crystal  symmetry  case  method  remark  result  measured
HgSSe<sub>2</sub>Zn<sub>2</sub>  I-4m2  -  HSE06  -  lattice constant a 4.057 Å; lattice constant c 17.46 Å; density 6.025 g/cm³; mean distance to the nearest neighbour 2.459 Å; shortest distance between two atoms 2.393 Å  -
CaAl2O4  P21/m  -  PBEsol  -  lattice constant a 5.559 Å; lattice constant b 3.770 Å; lattice constant c 7.033 Å  a = 5.556, b = 3.763, c = 7.056 Å (on the paper's own axes)
Ta4CrFe3  P4/mmm  -  r2SCAN  -  lattice constant a 3.062 Å; lattice constant c 12.30 Å  -
Hf6ZrC3N4  C2/m  -  r2SCAN  -  lattice constant a 5.623 Å; lattice constant b 3.246 Å; lattice constant c 18.62 Å  -
zirconium tantalum carbide ZrTa<sub>4</sub>C<sub>3</sub>  P6<sub>3</sub>/mmc  germanium-for-carbon substitution (GeC) (site 1 of 2), 5.56% Ge  r2SCAN  -  lattice constant a 3.165 Å; lattice constant c 25.79 Å; mean distance from the doped site to its 6 nearest neighbours 2.433 Å; change in volume per atom 2.047 %  -
Li<sub>3</sub>SmBi<sub>2</sub> intermetallic  P-3m1  -  PBEsol  -  lattice constant a 4.682 Å; lattice constant c 7.303 Å; density 7.058 g/cm³; mean distance to the nearest neighbour 2.895 Å; shortest distance between two atoms 2.796 Å  a = 4.64, c = 7.362 Å (200 K, diffraction)
BiGa<sub>2</sub>P  I-42d  -  r2SCAN  -  lattice constant a 5.903 Å; lattice constant c 11.63 Å  -
Cd<sub>3</sub>ClI<sub>2</sub>Sb  Pm  bromine-for-iodine substitution (BrI) (2-fold site), 1 in 8  r2SCAN  doubtful  lattice constant a 7.372 Å  -
Hf2NbC3  P-3m1  -  r2SCAN  -  lattice constant a 3.236 Å; lattice constant c 7.940 Å  -
TiNi<sub>3</sub>Zn<sub>2</sub> intermetallic  P-3m1  magnesium-for-zinc substitution (MgZn) (site 1 of 3), 1 in 12  r2SCAN  -  lattice constant a 4.103 Å; lattice constant c 10.01 Å; mean distance from the doped site to its 8 nearest neighbours 2.543 Å; change in volume per atom 0.924 %  -
Hf<sub>2</sub>PdAg<sub>3</sub> intermetallic  P4mm  -  r2SCAN  -  lattice constant a 3.500 Å; lattice constant c 8.797 Å  -
Au3InSnBi  R3  -  PBEsol  -  lattice constant a 6.490 Å; lattice constant c 11.20 Å  -
As<sub>2</sub>In<sub>3</sub>P  Pm  germanium-for-phosphorus substitution (GeP) (site 1 of 2), 1 in 4  r2SCAN  -  lattice constant a 7.376 Å; lattice constant b 4.292 Å; lattice constant c 10.54 Å; mean distance from the doped site to its 4 nearest neighbours 2.610 Å; change in volume per atom 1.002 %  -
HfZr2TaS8  C2/m  Se substituting for S (site 3 of 4), 1 in 16  r2SCAN+D3(BJ)  -  lattice constant a 24.36 Å; lattice constant b 3.579 Å; lattice constant c 6.217 Å; mean distance from the doped site to its 3 nearest neighbours 2.665 Å; change in volume per atom 0.818 %  -
AgP<sub>2</sub>S<sub>6</sub>V  -  antimony-for-phosphorus substitution (Sb<sub>P</sub>) in a sheet, 1 in 4  HSE06  not the ground state  lattice constant a 6.148 Å; lattice constant b 10.87 Å; height between the outermost atoms 4.925 Å; mean distance from the doped site to its 4 nearest neighbours 2.375 Å; change in area per atom 4.161 %  -
AgCu<sub>2</sub>PS<sub>4</sub>  Pmn2<sub>1</sub>  lithium-for-phosphorus substitution (LiP), 1 in 4  r2SCAN  -  lattice constant a 7.573 Å; lattice constant b 6.331 Å; lattice constant c 6.237 Å; mean distance from the doped site to its 4 nearest neighbours 2.297 Å; change in volume per atom 1.200 %  -